DFT results

Task: estimate the DFT-PBE result for In$_3$NPAs (space group P3m1, trigonal) (+1.5% [0001] uniaxial strain).
Answer: computed electronic band gap 0.00 eV

Q: What does HSE06@PBE give for Na4MoWO8 (space group F-43m) (-1.2% uniaxial strain along [110])?
A: The computed minimum direct band gap is 6.413 eV.

Task: estimate the SCAN result for cubic CsPbBr3 (space group Pm-3m) (+1% biaxial strain in the (111) plane).
Answer: computed minimum direct band gap 1.871 eV

Measurements on GaAs (F-43m) find a volume of 22.59 Å³/atom (diffraction).
Task: estimate the DFT-PBEsol result for GaAs.
Answer: average volume per atom 22.7 Å3/atom